Computed values

At the SevenNet-l3i5 (machine-learned potential) level, HfZrTiN3 (P3m1) (under uniaxial strain of -1% in the [0001] direction) shows a volume of 11.2 Å3/atom.

At the PBE+D3 level, PbSi4C5 (R3m) (+1.2% (0001) biaxial strain) shows an average electron effective mass of 0.30 mₑ.

At the rigid-ion Morse (force field) level, Mg2Co3O5 (Imm2) shows a volume of 12.1 Å3/atom.

According to r²SCAN, GaAlN2 (P3m1) (-1.5% uniaxial strain along [0001]) has a calculated band gap of 3.28 eV.

At the GGA-PBE level, TiMo3S5Te3 (P3m1) shows a magnetic moment per atom of 0.00 Bohr magnetons per atom.

According to GGA-PBE, V2Se8I (I422) (under uniaxial strain of +0.75% in the [110] direction) has a cell parameter a of 9.785 Å, a lattice parameter c of 12.54 Å, a volumetric mass density of 4.761 g/cm^3, an average nearest-neighbor distance of 2.483 Å, a smallest first-neighbour distance of selenium of 2.360 Å and a longest Se–neighbour distance in the first coordination sphere of 2.640 Å.

At the GGA-PBE level, CSi3 (P3m1) (remark: without LO-TO splitting) shows a highest optical phonon frequency at Γ of 696 cm-1.

At the GGA-PBE level, Li2ZnNb2O7 (I4/mmm) (remark: without LO-TO splitting) shows a highest optical phonon frequency at Γ of 785 cm-1.

According to GGA-PBEsol, CrMoO6 (P4/n) has a volume of 13.0 Å3/atom.

According to GGA-PBEsol, 2H-AuAlO2 (P63/mmc) (-1% biaxial strain in the (0001) plane) has an average electron effective mass of 0.52 mₑ.

According to r2SCANh, rhombohedral bismuth ferrite (under uniaxial strain of +2% in the [0001] direction) has a calculated band gap of 2.99 eV.

According to GGA-PBE, L12 AgPt3 has a volume of 16.0 Å3/atom. In the lab, it shows a volume of 14.83 Å³/atom (diffraction).

At the SevenNet-0+D3(BJ) (machine-learned potential) level, Cu2GaInO4 (P-3m1) shows a lowest optical phonon frequency at Γ (imaginary shown as negative) of 29.65 cm-1.

At the GGA-PBE level, Mn2Fe4HgGe (R-3m) (remark: not the ground state; doubtful) shows a volumetric mass density of 9.732 g/cm^3, an average nearest-neighbor distance of 2.433 Å and a lattice parameter c of 20.77 Å.

According to r²SCAN, TaSbSe5 (I4mm) has a volumetric mass density of 3.485 g/cm^3, an average nearest-neighbor distance of 2.488 Å, a cell parameter a of 6.591 Å, a lattice parameter c of 15.30 Å and an average Se-site bond length (2 nearest neighbors) of 2.662 Å.

At the GGA-PBEsol level, Si4Sn3Ge (P-43m) shows a ΔEf of 0.13 eV/atom.

At the r²SCAN level, CsCoV2O7 (P2/c) shows a calculated gap between occupied and unoccupied bands at the sampled k-points (may overestimate the band gap, reported as 0 below 0.1 eV) of 1.48 eV.

At the GGA-PBE level, ReTeMo2O12 (I4mm) (remark: doubtful) shows a density of states within about 0.4 eV of the Fermi energy of 0.232 states/eV per atom.

At the LDA level, 2H-tin disulfide (P-3m1) (sheared by +5.4% between the [1-100] and [0001] axes) shows a strain energy per atom of 2.008 meV/atom and a shear stress component of 0.495 GPa.

At the PBE+D3(BJ) level, MgSbSe3 (R-3) shows an average electron effective mass of 0.50 mₑ.

At the MACE-MPA-0 (machine-learned potential) level, SnSiO4 (P-421m) shows a volume of 10.2 Å3/atom.

According to GGA-PBEsol, YLuTa2O8 (P2) (+3% (001) biaxial strain) has a volume of 12.3 Å3/atom.

According to GGA-PBE, Sc2InGaS6 (Cm) has a volume of 22.4 Å3/atom.

At the GLLB-SC level, Cd4S3Se (P3m1) shows an average electron effective mass of 0.15 mₑ.